Calculated properties

When L21 NbNi2Sn is calculated with r2SCAN+rVV10, the DOS near EF (about ±0.4 eV) is 0.609 states/eV per atom. We ran MACE-MPA-0 (machine-learned potential) on SnSi6Ge5 (P1) and found that its Hill-averaged shear modulus GH is 30.88 GPa, its Hill-averaged Young's modulus is 77.22 GPa, its maximum zone-centre vibrational frequency of the computational cell is 366.1 cm^-1, its VRH Poisson's ratio is 0.250, its theoretical Vickers hardness (Hv, empirical model) is 4.663 GPa and its longitudinal wave speed cL in a polycrystal is 4.606 km s⁻¹. We ran HSE06+D3 on a sheet of rhombohedral Sb2STe2 (R-3m) (2-layer) and found that its VBM depth below vacuum is 5.06 eV. When a (100)-oriented tetragonal Ir2Pt surface (I4/mmm) (5.5 Å slab) is calculated with optB88-vdW (remark: doubtful: it includes the strain energy of another functional's geometry), the E_surf is 2.79 J/m2. When the (100) surface of Hf2PdGe2 (P4/mbm) (6.5 Å film) is calculated with mBEEF, the calculated band-gap energy is 0.00 eV. When orthorhombic MgIn2Te4 (Ama2) is calculated with WC, the harmonic mean of the directional hole effective masses is 0.437 m_0. When tetragonal Ag2CuSnTe4 (I-42m) is calculated with GGA-PBEsol (remark: without LO-TO splitting), the highest optical phonon frequency at Γ is 186 cm^-1. In experiments on bulk Sr2Cu2ZnO2S2 (I4/mmm), the band gap is 2.5 eV. We ran HSE on a (100)-oriented tetragonal Sr2Cu2ZnO2S2 surface (I4/mmm) (6.0 Å slab) and found that its calculated band-gap energy is 1.61 eV.